Calculated properties

crystal & symmetry & case & theory & remark & result & expt. \\
\hline
K3Na3Sb2AsH3 & R3 & - & r2SCAN+D3(BJ)-ATM & - & orientationally averaged effective hole mass (harmonic average) 0.778 m_e & - \\
LaCuO2 & #194 & - & DFT (r2SCAN) & - & calculated bandgap 2.79 eV & - \\
Pb3As4 & #215 & - & rev-vdW-DF2 & - & K0 29 GPa & - \\
EuBi2O4I & #123 & - & PBEsol+U+SOC & - & maximum local spin moment 5.896 μ_B; maximum absolute site-resolved orbital moment m_orb 1.312 μ_B & - \\
CaScCu2Ga2 & #164 & - & SevenNet-0 (machine-learned potential) & - & K0 58 GPa & - \\
GaAl3N3P & #8 & - & hybrid DFT (HSE06) & without LO-TO splitting & highest phonon wavenumber at q = 0 (without LO–TO splitting) 667 cm^-1 & - \\
Zr2RhP & #38 & on the lattice of Zr2NiP & DFT (r2SCAN) & - & mean nearest-neighbor separation 2.537 Å; avg. NN distance at the Rh site (2 neighbors) 2.426 Å & - \\
AlSiP & R3m & +1.5% biaxial strain in the (11-20) plane & PET-MAD-S 1.6 (machine-learned potential) & - & atomic volume 21.0 Å3/atom & - \\
Zn5S4Te & #160 & at 4.5 GPa & GW (G0W0@r2SCAN) & - & calculated smallest direct gap 1.542 eV & - \\
HfTiMoNi & #99 & - & PET-OMat-S (machine-learned potential) & - & G_Hill 45.52 GPa; Hill-averaged Young's modulus 124.3 GPa; c11 229.5 GPa; c12 141.0 GPa; c13 96.42 GPa; c33 255.2 GPa & - \\
BaPdSn2 & #166 & - & hybrid DFT (HSE06) & - & electronic density of states near the Fermi level (within about 0.2 eV) 0.316 states/eV per atom; average electron speed at the Fermi level 7.268 10⁵ m/s & - \\
SrNbNO2 & P4mm & - & DD-RSH-CAM & - & calculated bandgap 4.03 eV & SrNbNO2 (alloy, I4/mcm): band gap = 1.9 eV (optical absorption edge) \\
ScAl3N4 & #6 & - & DD-RSH-CAM & - & calculated bandgap 5.47 eV & - \\
LiAlC2O6 & R-3 & - & HSE06+BSE & - & EB of the lowest-lying direct exciton 2.911 eV; photon energy of the first optically allowed exciton resonance 5.639 eV; index of refraction n at a wavelength of 589 nm accounting for electron-hole attraction 1.757 & - \\
InCdGaF6 & #149 & +1.2% biaxial strain in the (0001) plane & DFT (r2SCAN) & - & strain component in the direction normal to (0001) -2.150 % & - \\
CsRbLi2HfSe4 & #3 & - & DFT-PBEsol & - & effective mass of electrons 0.95 m_e & - \\